Calculated properties

K₂NbO₃(OH) (Fdd2, #43); HSE06; calculated energy band gap: 3.3 eV
HfGeS (P4/nmm); r2SCAN; atomic volume: 17 Å³ per atom [lab value: volume 17.25 Å³/atom (diffraction)]
Ga₂OSe₂ (P3̄m1, #164); r2SCAN+rVV10, averaged at 300 K; average effective mass of holes: 0.81 m_0
Mo3Re (Pm-3n); PBE; magnetic moment per atom: 0.0 μB per atom
sodium lithium oxide (NaLiO) (P4/nmm, #129); vdW-DF3-opt2; atomic volume: 10 Å³ per atom
Pb₂Os(CN)₆ (P3̄, #147); r2SCAN+rVV10; density: 5.09 g/cm3; formation energy with respect to competing phases: 147 meV atom⁻¹; energy of cohesion: 5.86 eV atom⁻¹
potassium lead fluoride (KPbF₃) (R3c, #161); r2SCAN; density: 5.24 g/cm3; formation energy with respect to competing phases: 7 meV atom⁻¹; energy of cohesion: 3.96 eV atom⁻¹
rubidium lutetium hafnium oxide (Rb₂Lu₂HfO₆) (Cm, #8); r2SCAN+rVV10 (remark: without LO-TO splitting); maximum zone-center phonon frequency (no LO-TO splitting): 598 cm-1